Compound; Symmetry; Case; observed; Method; Result
MoRh9; P-6m2; -; -; rev-vdW-DF2; density of electronic states g(E) within roughly 0.2 eV on either side of the Fermi level 1.453 states/eV per atom
AlCoCuRu; F4̄3m, no. 216; -; -; DFT (LDA); "density of electronic states g(E) within roughly 0.2 eV on either side of the Fermi level 1.229 states/eV per atom; average Fermi velocity 2.679 10⁵ m/s; spin polarisation near the Fermi level -36.15 %; highest spin moment of any atom 0.878 μB"
AlLa₆Sn; P4/mmm, no. 123; -; -; revPBE; density of electronic states g(E) within roughly 0.2 eV on either side of the Fermi level 1.361 states/eV per atom
CsCl-type iron monoaluminide; -; +2.4% biaxial strain in the (001) plane, other dimensions held; unstrained FeAl (Pm-3m): ordered moment = 0 μB (for Fe); DFT-PBEsol; "density of electronic states g(E) within roughly 0.2 eV on either side of the Fermi level 1.133 states/eV per atom; average Fermi velocity 2.963 10⁵ m/s; spin polarisation near the Fermi level -76.71 %; highest spin moment of any atom 0.776 μB; E_strained − E_unstrained 16.57 meV/atom; average in-plane stress (tensile positive) 8.907 GPa"